MACE-MPA-0 (machine-learned potential) run on Ag6AsPO8 (P23), under an applied pressure of 16 GPa finished: cell volume per atom = 12.8 Å³ per atom
rev-vdW-DF2 run on Ge2SbAsTe5 (P3m1), under biaxial strain of +0.75% in the (0001) plane finished: theoretical smallest direct gap = 0.276 eV
DFT (PBEsol) run on rubidium silver bismuth chloride Rb2AgBiCl6 (Fm-3m) finished: cell volume per atom = 29.9 Å³ per atom
DFT (PBEsol) run on sodium indium fluoride NaInF4 (R-3m) finished: lattice constant a = 3.822 Å, c = 18.21 Å, crystal density = 4.621 g/cm3, ⟨dNN⟩ = 2.180 Å
DFT (PBEsol) run on ScInAl2N4 (Imma), Imma order with 46% unlike pairs finished: cell volume per atom = 10.1 Å³ per atom
DFT (PBEsol) run on ordered In0.5Ga0.5N (Pmc21), uniaxial strain ε = -1.5% along [010] finished: maximum first-shell bond length around nitrogen = 2.166 Å, mean transverse normal strain = 0.438 %
DFT (r2SCAN) run on manganese iridium mercury germanide Mn2Ir4HgGe (R-3m) (remark: doubtful: it includes the strain energy of another functional's geometry) finished: ΔEf = -0.12 eV atom⁻¹
DFT (r2SCAN) run on zirconium cobalt germanide Zr4Co7Ge6 (Im-3m), uniaxial strain ε = +1% along [001] finished: cell volume per atom = 14.2 Å³ per atom
DFT (LDA) run on Bi3SbSe3Te3 (Cm), under biaxial strain of +2% in the (001) plane finished: strain energy = 4.481 meV/atom, average in-plane stress (σxx + σyy)/2 (tensile > 0) = 1.159 GPa
PET-OMat-S (machine-learned potential) run on LaH2 (P42/mnm) finished: ΔEf = -0.41 eV atom⁻¹ [experiment: LaH2 (Fm-3m): formation enthalpy = -48.3 kcal/mol (298 K)]
RPBE run on ordered W0.5Mo0.5Te2, 2D sheet finished: theoretical smallest direct gap = 1.044 eV
SevenNet-l3i5 (machine-learned potential) run on cobalt silicide CoSi2 (I4/mmm) (remark: doubtful: it relaxed to a cell whose proportions differ from the given one's by over 8%) finished: cell volume per atom = 11.4 Å³ per atom [experiment: CoSi2 (Fm-3m): volume = 12.87 Å³/atom (diffraction)]
PBEsol+D3(BJ) run on Cu-Au-In compound Cu2AuIn (F-43m), under an applied pressure of 8 GPa finished: cell volume per atom = 14.1 Å³ per atom
GFN1-xTB (tight binding) run on ordered W0.75Mo0.25Se2 (P-6m2), under biaxial strain of -2% in the (0001) plane finished: CBM effective mass = 0.70 m₀
DFT (PBE) run on Ag finished: K0 = 91 GPa [experiment: bulk modulus = 103.6 GPa (single crystal, from (C11+2C12)/3, ultrasonic)]
PBE+D3 run on lead tin oxide PbSnO2 (P4mm), uniaxial strain ε = +2% along [001] finished: CBM effective mass = 0.30 m₀
PBE0+D3(BJ) run on Zn6S2Se3Te (P3m1) finished: theoretical smallest direct gap = 2.134 eV
CHGNet 0.3.0 (machine-learned potential) run on NdBa2SbO6 (R-3), uniaxial strain ε = -2.4% along [0001] finished: strain energy = 3.329 meV/atom, uniaxial stress (tension positive) = -2.635 GPa
DFT (PBEsol) run on Ge5SiN8 (Pm), -3.6% biaxial strain in the (001) plane, other dimensions held finished: theoretical smallest direct gap = 3.061 eV
DFT (PBEsol) run on calcium magnesium arsenide CaMg2As2 (P-3m1), under biaxial strain of -0.8% in the (0001) plane finished: low-frequency dielectric constant = 15.5
GFN1-xTB (tight binding) run on Al3Ga3P5As (P3m1) finished: K0 = 67 GPa
TPSS run on GaCuSeTe (Cm) finished: DOS near EF (about ±0.4 eV) = 0.435 states/eV per atom
r2SCANh run on scandium platinum antimonide ScPtSb (F-43m), same cell size and shape as ScNiSb finished: theoretical band gap = 1.33 eV
PW91 run on HfZr2CN2 (I4mm), +2.4% biaxial strain in the (001) plane finished: cell volume per atom = 12.8 Å³ per atom
DFT (PBEsol) run on potassium rubidium gold oxide KRbAu2O4 (Amm2) finished: cell volume per atom = 20.5 Å³ per atom
PET-MAD-S 1.6 (machine-learned potential) run on cubic perovskite MoNaO3 finished: cell volume per atom = 11.5 Å³ per atom
DFT (PBEsol) run on LaCuOS (P4/nmm), +2% biaxial strain in the (001) plane (remark: without LO-TO splitting) finished: ω_max(Γ) = 447 1/cm
revPBE run on AlCuC2O6 (R-3) (remark: doubtful) finished: orientationally averaged effective hole mass (harmonic average) = 5.601 m₀
HSE06@PBE run on HfSi3O8 (C2/m) finished: theoretical band gap = 5.51 eV
DFT (PBE) run on CoPtSi2 (P21), -2% biaxial strain in the (001) plane finished: maximum first-shell bond length around platinum = 3.073 Å, relative change in the (001) interplanar spacing = 3.719 %
rev-vdW-DF2 run on SnSc2Se4, sheet finished: lattice constant a = 3.859 Å, ⟨dNN⟩ = 2.678 Å, out-of-plane distance between the outermost atoms = 10.88 Å
DFT (PBEsol) run on hafnium niobium titanium oxide HfNb2TiO8 (Pm) finished: ΔEf = -2.99 eV atom⁻¹